Computed values

We ran r2SCAN on triclinic strontium tin nitride (Sr₄SnN₄) (P1̄, No. 2) and found that its G-modulus is 34 GPa and its modulus of elasticity is 88 GPa.

When monoclinic copper tantalum oxide (CuTaO₃) (C2/m, No. 12) is calculated with r²SCAN+U+rVV10, the G-modulus is 26 GPa and the modulus of elasticity is 69 GPa.

We ran r2SCAN on B20 RuGe (P2₁3, No. 198) and found that its G-modulus is 90 GPa and its modulus of elasticity is 232 GPa.

We ran r²SCAN+rVV10 on monoclinic lead titanium oxide (PbTiO₄) (P2₁/c, No. 14) and found that its G-modulus is 49 GPa and its modulus of elasticity is 133 GPa.

We ran r2SCAN on chalcopyrite BeSiAs₂ and found that its G-modulus is 64 GPa and its modulus of elasticity is 153 GPa.

We ran r2SCAN on trigonal palladium boride (Pd₁₅B₂) (P3, No. 143) and found that its G-modulus is 49 GPa and its modulus of elasticity is 134 GPa.

When hexagonal copper antimonide (CuSb) (P6₃/mmc, No. 194) is calculated with r2SCAN, the G-modulus is 26 GPa and the modulus of elasticity is 70 GPa.

When monoclinic LiVO₂(OH)₂ (C2/c, No. 15) is calculated with r²SCAN+rVV10, the G-modulus is 26 GPa and the modulus of elasticity is 67 GPa.

We ran r2SCAN on trigonal magnesium cadmium oxide (MgCd₂O₃) (P3̄m1, No. 164) and found that its G-modulus is 67 GPa and its modulus of elasticity is 174 GPa.

We ran r2SCAN on cubic ytterbium osmium germanide (Yb₄Os₇Ge₆) (Im3̄m, No. 229) and found that its G-modulus is 96 GPa and its modulus of elasticity is 244 GPa.

We ran r2SCAN on hexagonal titanium tungsten silicide (Ti₃W₂Si₃) (P6₃/mcm, No. 193) and found that its G-modulus is 90 GPa and its modulus of elasticity is 235 GPa.

We ran r2SCAN on RbScAl4CTeSe5 (Cm) and found that its G-modulus is 33 GPa and its modulus of elasticity is 85 GPa.

When orthorhombic SiC (silicon carbide) (Pnma, No. 62) is calculated with r2SCAN, the G-modulus is 190 GPa and the modulus of elasticity is 444 GPa. Experiment gives SiC (phase not stated) a shear modulus of 183 GPa (ceramic, pressureless sintered, density 3163 kg/m3) and a Young's modulus of 430 GPa (bulk value).

We ran r²SCAN+rVV10 on monoclinic SnO₂ (stannic oxide) (P2₁/c, No. 14) and found that its G-modulus is 95 GPa and its modulus of elasticity is 247 GPa. Experiment gives SnO2 (P42/mnm) a shear modulus of 98 GPa (polycrystal, ultrasonic) and a Young's modulus of 263 GPa (298 K).

We ran r2SCAN on orthorhombic holmium iridium germanide (HoIrGe) (Pnma, No. 62) and found that its G-modulus is 72 GPa and its modulus of elasticity is 187 GPa.

When orthorhombic ThTe₂ (thorium ditelluride) (Pnma, No. 62) is calculated with r²SCAN+rVV10, the G-modulus is 25 GPa and the modulus of elasticity is 68 GPa.